Within PET-OMat-S (machine-learned potential), sarcopside-type Ni3O8P2 (+3% uniaxial strain along [010]) is found to have a V/N of 11.2 Å^3/atom. Measurements on unstrained Ni3O8P2 (P21/c) find a volume of 10.65 Å³/atom (diffraction).

CGeSi2 [P3m1, trigonal] (-3% biaxial strain in the (0001) plane) was studied in PBE, where its lattice strain Δd/d_0 of the (0001) planes equals 1.859 %.

HfZrGeSiO8 [I-4] (-1.6% uniaxial strain along [001]) was studied in r²SCAN, where its calculated E_g (direct) equals 5.085 eV.

defect chalcopyrite CdIn2Se4 [I-4] was studied in PBE, where its V/N equals 30.2 Å^3/atom.